Formula	Symmetry	Case	lab value	Theory	Calculated energy band gap [eV]
Mg2AgGaTe3Se	Cm, no. 8	-	-	GW (G0W0 from HSE06)	2.7
CsRbCd2SbAs	Imm2	-	-	HISS	0.7
CaV2S4	Pnma	-	-	DFT (r2SCAN)	0.0
wurtzite ZnTe	P63mc	-	ZnTe (P63mc): band gap = 2.3 eV (nanostructure, micro-photoluminescence of single nanowires at room temperature)	hybrid DFT (HSE06)	2.4
HgGa6Al	P4/mmm, no. 123	pressurized to 10 GPa	-	hybrid DFT (HSE06)	0.0
Cd2Ge3O8	C2/m, no. 12	ε_[100] = -1.2%, uniaxial	-	hybrid DFT (HSE06)	3.6
La3SnN2	I4/mmm, no. 139	-	-	DFT-PBEsol	0.0
ordered SnS0.2Te0.8	R-3m, no. 166	under biaxial strain of -1% in the (10-10) plane	-	hybrid DFT (HSE06)	0.0